Calculated properties

crystal & space group & system & functional & remark & result & experiment \\
\hline
V5SiC2 & I4/mcm & - & r2SCAN meta-GGA & - & least unscreened plasma energy over polarisations 3.13 eV & - \\
amorphous Ge10Sb25Se51.4S13.7 (at.%) & - & - & HSE06 hybrid DFT & a learned potential made the glass & calculated gap without tail states 2.251 eV & - \\
Fe2CrV3 & P4/mmm & - & r²SCAN+SOC & - & orbital moments (spins along c, Cr) -0.006 μB; orbital moments (spins along c, Fe) 0.042 μB; orbital moments (spins along a, Cr) -0.005 μB; orbital moments (spins along a, Fe) 0.041 μB & - \\
WIn6O12 & R-3 & Cr replacing In (CrIn), in the growth that favours it most & r²SCAN with HSE06 band edges & - & formation energy with Fermi level in mid gap 0.54 eV & - \\
Th2Cu3K3S7 & Cmcm & on the r2SCAN structure & G0W0@PBE & - & calculated band gap 2.7 eV & optical gap 2.49 eV (at an unstated temperature, by optical spectroscopy) \\
Al4AuFe3 & P4/mmm & - & r2SCAN meta-GGA & - & field gradient Vzz (Au) 9.35 ×10²¹ V/m²; field gradient's asymmetry (Au) 0.00; quadrupole coupling size (Au) 124 MHz; highest NQR line (Au) 61.9 MHz & - \\
CrPaRuO6 & P-31c & - & r2SCAN meta-GGA & - & mean field temperature 250 K; Curie Weiss temperature -220 K; spin wave stiffness 597 meV Å²; exchange stiffness 2.3 pJ/m & - \\
AuAgTi2 & P4mm & - & r2SCAN meta-GGA & - & field gradient Vzz (Au) -20.9 ×10²¹ V/m²; field gradient's asymmetry (Au) 0.00; quadrupole coupling size (Au) 277 MHz; highest NQR line (Au) 138 MHz & - \\